Computed values

Nb (space group Im-3m), (110) surface, 13.9 Å film by MEAM (force field) → surface energy per unit area 2.3 J/m² [lab value: Nb (Im-3m): mean surface energy 2.1 J/m² (high temperature, near melting point)]
La2Au6SnSiAl2 (space group C2/m) by DFT (PBEsol) → theoretical band gap E_g 0.0 eV
InGaTe2 (space group P63mc), 2D slab, 1 layer thick by PBE+D4 (remark: doubtful) → electron effective mass 0.12 m₀
hexagonal molybdenum ditelluride, 2D slab, 3 layers thick by HSE06@PBE → CBM depth below vacuum 3.6 eV [lab value: MoTe2 (P63/mmc): electron affinity 4.14 eV (film, 5.6 nm, UPS valence edge combined with the Tauc gap)]
SiC3 (space group Imm2) by DFT (r2SCAN) → atomic volume 8 Å3/atom
Ba2TiSnO6 (space group P4/mmm) by rigid-ion Morse (force field) → atomic volume 13 Å3/atom
WMoN (space group I41md) by DFT (PBE) → density of states N(E) averaged over approximately E_F ± 0.2 eV 0.657 states/eV per atom
CdZn4S3Te2 (space group R3m) by Stillinger-Weber (force field) → softest optical mode frequency at q = 0 (negative if unstable) 41.55 cm⁻¹
AuCu5, slab cut parallel to the (001) plane, t_film ≈ 13 Å, surface ∥ parent {111}_cubic by DFT (r2SCAN) → density of states N(E) averaged over approximately E_F ± 0.2 eV 0.294 states/eV per atom
InGa2Al2Sb5 (space group R3m), (11-20) facet, 4.5 Å thick film by PBE+D3 → CBM depth below vacuum 3.5 eV
gadolinium oxyselenide (Gd2O2Se) (space group P-3m1), (10-11) facet, 12.0 Å thick film by DFT (PBEsol) → ionisation energy 1.9 eV
TiPdGe (space group P-62m) by optB88-vdW → density of states N(E) averaged over approximately E_F ± 0.2 eV 0.559 states/eV per atom
SnHfSi2O8 (space group P-1) by TASK → hole eff. mass (directional harmonic avg.) 1.814 m₀
NaCl-type lithium hydride by DFT (PBEsol) → length of lattice vector a 4.002 Å, crystallographic density D_x 0.824 g cm⁻³, avg. NN distance r_NN 2.001 Å, average distance d_avg from Li to the 6 nearest atoms 2.001 Å [lab value: a = 4.08 Å (NaCl type, 298 K), density 0.77 g/cm³ (293 K, approximate)]
MoRu3 (space group P63/mmc), neutral Ru vacancy (VRu), Mo-rich case, periodic cell with 24 atoms by DFT-LDA → energy of formation 2.9 eV
PtPd2Hg (space group C2/m) by MACE-MPA-0 (machine-learned potential) → softest optical mode frequency at q = 0 (negative if unstable) 74.00 cm⁻¹
VSiC2 (space group R3m), (11-20) facet, 9.3 Å thick film by DFT (PBEsol) → density of states N(E) averaged over approximately E_F ± 0.2 eV 0.453 states/eV per atom
PbSiC2 (space group P3m1), (11-20) facet, 6.8 Å thick film by HSE06@PBE → theoretical E_g^dir 0.831 eV
rhombohedral molybdenum disulfide, 2D slab, 1 layer thick by PBE+D2 → electron effective mass 0.48 m₀
W3MoSe4Te3S (space group Pm) by r2SCAN+rVV10 (remark: doubtful: it includes the strain energy of another functional's geometry) → formation enthalpy -0.5 eV per atom
CdMgMo2O8 (space group P2) by DFT (PBE) (remark: doubtful) → hole eff. mass (directional harmonic avg.) 1.794 m₀
Sn2SSe (space group Pmc21) by rev-vdW-DF2 → formation enthalpy -0.5 eV per atom
CoAg (space group P-6m2), (11-20) facet, 9.5 Å thick film by DFT (PBE) (remark: doubtful) → density of states N(E) averaged over approximately E_F ± 0.2 eV 1.147 states/eV per atom
Ge3Si11 (space group Cm) by DFT (PBEsol) → length of lattice vector a 27.65 Å, cell parameter along the b axis 3.876 Å, c 5.476 Å
CoPd (space group Pmmm), (110) facet, 6.4 Å thick film by DFT (PBEsol) → avg. NN distance r_NN 2.477 Å, height difference between the highest and lowest nuclei in the film 4.443 Å, shortest interatomic distance 2.349 Å
half-Heusler TaFeSb (space group F-43m) by DFT (r2SCAN) → length of lattice vector a 5.917 Å [lab value: a = 5.938 Å (cubic half-Heusler, ceramic, powder XRD)]
rock salt barium telluride, (110) facet, 12.5 Å thick film by DFT (PBE) → ionisation energy 3.8 eV [lab value: BaTe (cubic, Fm-3m): ionisation energy 4.8 eV (298 K, photoelectric threshold)]
GeGaSbTe4 (space group R3m) by rVV10 → length of lattice vector a 4.186 Å, c 41.65 Å, crystallographic density D_x 6.104 g cm⁻³, avg. NN distance r_NN 2.924 Å, average spacing between adjacent layers 13.88 Å
Nb2WVO8 (space group P2/m), O-site Se (Se(O)) (next to 2 Nb and 1 W), 1 out of 16 by DFT-LDA → ΔE_sub 6.2 eV
Li4CdP2 (space group R-3m), (11-20) facet, 4.4 Å thick film by DFT (PBE) (remark: doubtful) → shortest interatomic distance 2.373 Å
Sc4C3N (space group Pm-3m) by DFT (PBEsol) → atomic volume 12 Å3/atom
MgCd3O4 (space group Cmc21) by DFT (PBEsol) → hole eff. mass (directional harmonic avg.) 0.346 m₀